| Formula | Space group | System | Theory | Remark | Result | experiment |
|---|---|---|---|---|---|---|
| MgZn3Se2Te2 | Cmmm | - | HSE06 hybrid DFT | - | calculated E$_{g}$ 0.00 eV | - |
| CoCuAl | P3m1 | - | r2SCAN meta-GGA | without LO-TO splitting | highest optical phonon frequency at Γ 362 cm⁻¹ | - |
| MgCd$_{3}$Hf$_{4}$Bi$_{4}$ | Amm2 | - | GGA-PBEsol | - | atomic volume 24.0 Å3/atom | - |
| Ni$_{6}$Mn$_{5}$Fe | C2/m | - | HSE06 hybrid DFT | doubtful: it relaxed to a cell whose proportions differ from the given one's by over 8% | magnetization M 2.36 μB/atom | - |
| MgZn4Se2Te3 | R3m | -2% uniaxial strain along [11-20] | HSE06 hybrid DFT | - | calculated E$_{g}$ 1.52 eV | - |
| SeO$_{2}$Cl$_{2}$ | Fdd2 | - | r²SCAN+D3(BJ) | - | effective mass of electrons 0.76 m₀ | - |
| tetragonal strontium titanium oxide | I4/mcm | -3% biaxial strain parallel to (001), zero out-of-plane strain | PBEsol0 | - | calculated minimum direct band gap 4.364 eV | unstrained SrTiO3 (perovskite, I4/mcm): band gap = 3.26 eV (single crystal, 3 K, optical absorption) |
| SnSiC$_{2}$ | Pmm2 | - | MS2 | - | DOS near E$_{F}$ (about ±0.2 eV) 0.302 states/eV per atom; average electron speed at the Fermi level 6.775 10⁵ m/s | - |
| Cu$_{2}$ZnGa$_{2}$S$_{5}$ | Cm | -1.2% (010) biaxial strain | r2SCAN meta-GGA | - | calculated minimum direct band gap 0.877 eV | - |
| CoMnS3 | P21/m | - | HSE06 hybrid DFT | - | highest spin magnetic moment among all atomic sites 3.694 Bohr magnetons | - |
| C$_{12}$H$_{12}$Br$_{4}$CuN$_{2}$ | P-1 | - | rVV10 | doubtful: a missing or small moment may come from starting with too little spin, or none | DOS near E$_{F}$ (about ±0.4 eV) 0.086 states/eV per atom | - |
| Y$_{2}$RuPt$_{3}$Si$_{4}$ | P-4m2 | - | SevenNet-l3i5 (machine-learned potential) | - | formation energy from the elements -1.07 eV atom⁻¹ | - |
| MgCN2 | R-3m | - | TM | - | directionally averaged hole effective mass (harmonic mean) 1.160 m₀ | - |
| CrRu$_{3}$ | Imm2 | - | GGA-PBEsol | - | DOS near E$_{F}$ (about ±0.2 eV) 0.980 states/eV per atom; average electron speed at the Fermi level 4.124 10⁵ m/s | - |
| indium tantalate (InTaO$_{4}$) | C2 | - | LC-ωPBE | doubtful: it includes the strain energy of another functional's geometry | energy relative to the ordered P2/c structure 44.02 meV per atom | - |
| Sr$_{2}$SiH$_{8}$ | C2/m | - | OFR2 | doubtful: it includes the strain energy of another functional's geometry | formation energy from the elements -0.27 eV atom⁻¹ | - |
| Hf$_{2}$ReMn$_{3}$ | R-3m | - | optB86b-vdW | - | atomic volume 14.7 Å3/atom | - |
| SrSbAsO$_{6}$ | P312 | - | TASK | - | E$_{onset}$ (α = 10 μm⁻¹) 5.688 eV; spectral reflectance at 589 nm 7.266 %; refractive index at a wavelength of 589 nm 1.738; optical constant k at λ = 589 nm 0.000; refractive index at a wavelength of 193 nm 2.040; optical constant k at λ = 193 nm 0.460 | - |
| Nb$_{3}$Si$_{5}$C$_{8}$ | P3m1 | pressurized to 6 GPa | r2SCAN meta-GGA | - | volumetric strain -2.730 % | - |
| Pd$_{6}$AgAl$_{2}$ | Fmmm | - | GGA-PBEsol | without LO-TO splitting | highest optical phonon frequency at Γ 292 cm⁻¹ | - |
| tribromofluoromethane (CBr$_{3}$F) | Pnma | pressurized to 6 GPa | r²SCAN+D3(BJ) | - | calculated E$_{g}$ 3.53 eV | - |
| SnGe2S4Te2 | Cm | on the lattice of Ti2SnS4Te2 | HSE06 hybrid DFT | - | calculated E$_{g}$ 0.00 eV | - |
| Ti$_{2}$N$_{2}$S | Cmc2$_{1}$ | uniaxial strain ε = -1% along [001] | HISS | - | calculated E$_{g}$ 2.49 eV | - |
| arsenic(III) selenide (As$_{2}$Se$_{3}$) | C2/m | uniaxial strain ε = -1% along [010] | HSE06+D3 | - | distance from Se to its farthest first-shell neighbor 2.866 Å; strain averaged over the two transverse directions 0.359 % | - |